ZrSiC2 (P3m1) | MACE-MPA-0 (machine-learned potential) (remark: without LO-TO splitting) | top zone-centre optical mode: 650 cm-1
wurtzite ZnS | GGA-PBEsol | unit-cell parameter a: 3.781 Å | c: 6.206 Å | crystallographic density Dx: 4.212 g/cm3 | average nearest-neighbor distance ⟨dNN⟩: 2.318 Å | d_min(Zn–first shell): 2.318 Å | longest Zn–X distance (X = first-shell neighbor): 2.322 Å; vs experimental value: a = 3.81, c = 6.24 Å (wurtzite 2H), density = 4.101 g/cm³ (2H)
Ag2InGaTe4 (I-4) | GGA-PBEsol | crystallographic density Dx: 6.021 g/cm3 | average nearest-neighbor distance ⟨dNN⟩: 2.688 Å | unit-cell parameter a: 6.346 Å | c: 12.47 Å | average distance from In to its 4 nearest neighbors: 2.807 Å | average distance from Ga to its 4 nearest neighbors: 2.642 Å
W3Re (P42/mmc) | r²SCAN | elastic stiffness c33: 611.3 GPa | elastic stiffness c44: 107.9 GPa | isotropic Poisson ratio (VRH): 0.314 | longitudinal sound speed in the polycrystalline material: 5.156 km s⁻¹ | polycrystalline shear wave velocity: 2.686 km s⁻¹ | Debye temperature from elastic wave velocities: 356.6 K; vs experimental value: W0.75Re0.25 (alloy, A2 (bcc), Im-3m): Debye temperature = 351 K (calorimetric, low-temperature limit)
WMo2 (I4/mmm) | PET-OMAD-S (machine-learned potential) | modulus of rigidity (Hill average): 102.9 GPa | Young's modulus (Voigt–Reuss–Hill average): 274.3 GPa | elastic stiffness c11: 435.1 GPa | elastic stiffness c12: 191.5 GPa | elastic stiffness c13: 190.7 GPa | elastic stiffness c33: 436.5 GPa
B2 RuAl (Pm-3m) | SevenNet-l3i5 (machine-learned potential) | volume per atom: 13.6 Å^3/atom; vs experimental value: volume = 13.39 Å³/atom (diffraction)
cubic perovskite CsCdF3 (Pm-3m) | r²SCAN | me*: 0.42 m_e
TaRuRhCu (P4mm), on the lattice of TaRuRhAl | r²SCAN | ab-plane ρ × λ: 12.52 10⁻¹⁶ Ω m² | product of resistivity and electron mean free path along the c direction: 26.25 10⁻¹⁶ Ω m²
layered LiCoO2 (R-3m), at 15 GPa | GGA-PBEsol | modulus of rigidity (Hill average): 119.2 GPa | Young's modulus (Voigt–Reuss–Hill average): 304.0 GPa | elastic stiffness c11: 455.3 GPa | elastic stiffness c12: 163.4 GPa | elastic stiffness c13: 136.3 GPa | elastic stiffness c33: 297.4 GPa; vs experimental value: LiCoO2 (R-3m) at ambient pressure: shear modulus = 80 GPa (pulse-echo ultrasound), Young's modulus = 198 GPa (pulse-echo ultrasound)
ordered In0.5Al0.5N (R3m), +3% biaxial strain in the (0001) plane | GGA-PBE | me*: 0.12 m_e
L12 Ag3In, -0.5% biaxial strain in the (001) plane | GGA-PBEsol (remark: doubtful: the k-mesh, or the interpolation on it, may be too coarse) | energy relative to the unstrained structure: -0.350 meV/atom | average in-plane stress (σxx + σyy)/2 (tensile > 0): 0.325 GPa
NiMo (Pm-3m) | GGA-PBEsol | crystallographic density Dx: 9.923 g/cm3 | average nearest-neighbor distance ⟨dNN⟩: 2.562 Å | unit-cell parameter a: 2.958 Å | ⟨dNN⟩ (Mo site, 8-fold coordination): 2.562 Å
nickeline (NiAs) (P63/mmc) | GGA-PBEsol | unit-cell parameter a: 3.600 Å | c: 4.940 Å | crystallographic density Dx: 8.003 g/cm3 | average nearest-neighbor distance ⟨dNN⟩: 2.418 Å | d_min(Ni–first shell): 2.418 Å | longest Ni–X distance (X = first-shell neighbor): 2.470 Å; vs experimental value: a = 3.609, c = 5.019 Å (niccolite), density = 7.8 g/cm³ (nickeline, printed as specific gravity)
zinc-blende GaAs | r²SCAN | volume per atom: 22.9 Å^3/atom; vs experimental value: volume = 22.59 Å³/atom (diffraction)
B11 TiAg, +3% biaxial strain in the (001) plane, other dimensions held | GGA-PBEsol | basal-plane resistivity due to electron-phonon scattering at 300 K: 9.474 uOhm cm | ρph(300 K) along c: 16.79 uOhm cm | electron-phonon coupling strength λ: 0.149 | average distance an electron travels between collisions at 300 K: 18.71 nm
InAl2BN4 (P-42m), +1% uniaxial strain along [001] | GGA-PBEsol | calculated band gap: 2.00 eV
TiTaZrAl5 (P4/mmm) | rSCAN | DOS near EF (about ±0.2 eV): 0.386 states/eV per atom
AlBN2 (P-4m2), +4.5% biaxial strain in the (001) plane, other dimensions held | mBJ | calculated band gap: 4.32 eV
alpha-MoB2 | LDA | DOS near EF (about ±0.2 eV): 0.485 states/eV per atom | mean magnitude of the group velocity on the Fermi surface: 6.541 10⁵ m/s
Ge3Si (P3m1), -4.5% biaxial strain in the (0001) plane | r²SCAN | energy relative to the unstrained structure: 63.77 meV/atom | average in-plane stress (σxx + σyy)/2 (tensile > 0): -11.01 GPa
rock-salt SnAs (Fm-3m) | GGA-PBE | volume per atom: 24.4 Å^3/atom
In2AlP2As (I-4m2) | LDA | lowest ω_opt(Γ) (< 0 if imaginary): 55.52 cm-1
Ga4As3Sb (I-42m), on the lattice of In4As3Sb | GGA-PBEsol | average nearest-neighbor distance ⟨dNN⟩: 2.659 Å | ⟨dNN⟩ (Ga site, 4-fold coordination): 2.685 Å
NiAgCu2 (I4/mmm) | GGA-PBEsol | lowest ω_opt(Γ) (< 0 if imaginary): 148.6 cm-1 | basal-plane resistivity due to electron-phonon scattering at 300 K: 2.862 uOhm cm | ρph(300 K) along c: 2.161 uOhm cm | electron-phonon coupling strength λ: 0.082 | average distance an electron travels between collisions at 300 K: 37.49 nm
beta-brass (CuZn) (Pm-3m) | GGA-PBEsol | DOS near EF (about ±0.2 eV): 0.245 states/eV per atom | mean magnitude of the group velocity on the Fermi surface: 13.48 10⁵ m/s | modulus of rigidity (Hill average): 37.09 GPa | Young's modulus (Voigt–Reuss–Hill average): 102.0 GPa | elastic stiffness c11: 143.8 GPa | elastic stiffness c12: 132.7 GPa; vs experimental value: shear modulus = 36.9 GPa (298 K, Hill average of single-crystal elastic constants, ultrasonic), C11 = 129 GPa (B2, single crystal, 298 K), C12 = 109.7 GPa (single crystal); CuZn (bcc): Young's modulus = 98.067 GPa (polycrystal)
WMoCV (P3m1) | GGA-PBE | volume per atom: 13.2 Å^3/atom
GeSi7 (I-42m) | GFN1-xTB (tight binding) | calculated lowest direct bandgap: 0.488 eV
rock-salt KBr (Fm-3m), at 6 GPa | PET-OMAD-S (machine-learned potential) | volume per atom: 28.1 Å^3/atom; vs experimental value: KBr (Fm-3m) at ambient pressure: volume = 35.94 Å³/atom (diffraction)
L1₁-ordered PtCu, +3% uniaxial strain along [0001] | EAM (force field) | energy relative to the unstrained structure: 7.235 meV/atom | uniaxial stress (tension positive): 6.146 GPa
2H-Si, +1.5% shear strain between [1-100] and [11-20] | RPBE (remark: without LO-TO splitting) | top zone-centre optical mode: 496 cm-1; vs experimental value: unstrained Si (4-layer polytype, P63/mmc): highest zone-centre phonon = 516 cm⁻¹ (powder, Raman at room temperature)
T2-MgAl2C2 (P-3m1) | GGA-PBEsol | unit-cell parameter a: 3.376 Å | c: 5.771 Å | crystallographic density Dx: 2.982 g/cm3 | average nearest-neighbor distance ⟨dNN⟩: 2.102 Å | d_min(Al–first shell): 2.004 Å | longest Al–X distance (X = first-shell neighbor): 2.198 Å; vs experimental value: a = 3.377, c = 5.817 Å (298 K, diffraction)
InGaN2 (P-4m2), +2.4% uniaxial strain along [001] | GFN1-xTB (tight binding) | energy relative to the unstrained structure: 1.822 meV/atom | uniaxial stress (tension positive): 1.673 GPa